According to vdW-DF3-opt2, tetradymite-type Sb2Te2Se (space group R-3m) has a lattice parameter a of 4.226 Å and a unit-cell parameter c of 29.741 Å. In the lab, it shows a = 4.188, c = 29.937 Å (302 K, diffraction). At the r2SCAN+D3 level, Cs2In2(Te4O10)(TeO3)2 (space group P-1) shows a lattice parameter a of 5.811 Å, a cell parameter along the b axis of 7.745 Å, a unit-cell parameter c of 11.299 Å, a lattice angle α of 79.53 °, a crystallographic angle β of 89.38 ° and a unit cell angle ∠(a, b) of 69.22 °. At the MS2 level, C15 LuFe2 (space group Fd-3m, No. 227) shows a lattice parameter a of 7.052 Å. As measured, it has a = 7.217 Å (MgCu2 type). At the AM05 level, GdScS3 (space group Pnma, No. 62) shows a lattice parameter a of 7.011 Å, a cell parameter along the b axis of 9.414 Å and a unit-cell parameter c of 6.325 Å. In experiments on GdScS3 (Pnma), a = 7.036, b = 9.457, c = 6.383 Å (diffraction, on the paper's own axes). At the LAK level, alpha-Dy shows a lattice parameter a of 3.654 Å and a unit-cell parameter c of 5.906 Å. As measured, it has a = 3.592, c = 5.655 Å. At the revTPSS level, pseudo-hollandite TlCr5Se8 shows a lattice parameter a of 18.551 Å, a cell parameter along the b axis of 3.617 Å, a unit-cell parameter c of 8.829 Å and a crystallographic angle β of 104.78 °. In experiments on it, a = 18.699, b = 3.594, c = 8.942 Å (diffraction, on the paper's own axes). According to r²SCAN, orthorhombic LaScO3 (space group Pnma) has a lattice parameter a of 5.796 Å, a cell parameter along the b axis of 8.097 Å and a unit-cell parameter c of 5.678 Å. In the lab, it shows a = 5.791, b = 8.095, c = 5.68 Å (diffraction, on the paper's own axes). At the SCAN level, ScCl3 (space group R-3) shows a lattice parameter a of 6.387 Å and a unit-cell parameter c of 18.052 Å. In experiments on ScCl3 (R-3), a = 6.38, c = 17.79 Å (hexagonal). According to MS2, ZrSnS3 (space group Pnma, No. 62) has a lattice parameter a of 9.318 Å, a cell parameter along the b axis of 3.740 Å and a unit-cell parameter c of 13.908 Å. As measured, it has a = 9.188, b = 3.717, c = 13.839 Å (diffraction, on the paper's own axes). At the optB88-vdW level, Rb3Nb2AsSe11 (space group Cc, No. 9) shows a lattice parameter a of 15.158 Å, a cell parameter along the b axis of 13.309 Å, a unit-cell parameter c of 10.055 Å and a crystallographic angle β of 99.62 °. According to HSEsol, FeB-type HfSi (space group Pnma, No. 62) has a lattice parameter a of 6.831 Å, a cell parameter along the b axis of 3.752 Å and a unit-cell parameter c of 5.197 Å. Measurements on HfSi (Pnma) find a = 6.889, b = 3.772, c = 5.223 Å (diffraction, on the paper's own axes). At the vdW-DF2 level, tolbachite (CuCl2) (space group C2/m) shows a lattice parameter a of 7.452 Å, a cell parameter along the b axis of 3.406 Å, a unit-cell parameter c of 6.954 Å and a crystallographic angle β of 124.14 °. Measurements on it find a = 6.904, b = 3.3, c = 6.824 Å (298 K, powder X-ray diffraction, on the paper's own axes). According to r²SCAN, B2 YMg (space group Pm-3m, No. 221) has a lattice parameter a of 3.813 Å. When it is measured, a = 3.796 Å (experiment quoted from Pearson's Handbook). According to optB86b-vdW, CsYCdSe3 (space group Cmcm, No. 63) has a lattice parameter a of 4.247 Å, a cell parameter along the b axis of 15.838 Å and a unit-cell parameter c of 11.064 Å. Experiment gives CsYCdSe3 (Cmcm) a = 4.239, b = 15.819, c = 11.064 Å (153 K, diffraction, on the paper's own axes). At the revPBE level, YNi2B2C (space group I4/mmm, No. 139) shows a lattice parameter a of 3.559 Å and a unit-cell parameter c of 10.493 Å. In experiments on it, a = 3.52 Å (approximate). At the vdW-DF2 level, ZnB12O14(OH)10 (space group P2_1/c, No. 14) shows a lattice parameter a of 11.801 Å, a cell parameter along the b axis of 8.672 Å, a unit-cell parameter c of 8.862 Å and a crystallographic angle β of 102.53 °. At the vdW-DF-cx level, C15 YIr2 (space group Fd-3m, No. 227) shows a lattice parameter a of 7.505 Å. When it is measured, a = 7.518 Å (C15). At the BLYP level, spinel LiTi2O4 shows a lattice parameter a of 8.521 Å. In the lab, it shows a = 8.405 Å (spinel, 300 K). At the HSEsol level, NaAsS2 (space group P2_1/c, No. 14) shows a lattice parameter a of 5.836 Å, a cell parameter along the b axis of 11.328 Å, a unit-cell parameter c of 5.508 Å and a crystallographic angle β of 91.99 °. At the GGA-PBEsol level, KEuGeS4 (space group P2_1, No. 4) shows a lattice parameter a of 6.590 Å, a cell parameter along the b axis of 6.507 Å, a unit-cell parameter c of 8.667 Å and a crystallographic angle β of 107.68 °. According to HSE06+D3, KEuSiS4 (space group P21) has a lattice parameter a of 6.387 Å, a cell parameter along the b axis of 6.512 Å, a unit-cell parameter c of 8.370 Å and a crystallographic angle β of 108.11 °. At the HSE level, cubic Sb2O3 shows a lattice parameter a of 11.491 Å. As measured, Sb2O3 (Fd-3m) has a = 11.152 Å (senarmontite, cubic, 299 K). According to PBE+D3, lawsonite (CaAl2Si2O7(OH)2·H2O) (space group Cmcm, No. 63) has a lattice parameter a of 5.843 Å, a cell parameter along the b axis of 8.846 Å and a unit-cell parameter c of 13.172 Å. Measurements on it find a = 5.85, b = 8.79, c = 13.122 Å (orthorhombic room-temperature phase (Cmcm), 300 K, X-ray diffraction, on the paper's own axes). At the LAK level, stage-1 RbC8 shows a lattice parameter a of 4.958 Å, a cell parameter along the b axis of 8.588 Å and a unit-cell parameter c of 22.927 Å. Experiment gives it a = 4.926, b = 8.532, c = 22.471 Å (X-ray diffraction, on the paper's own axes).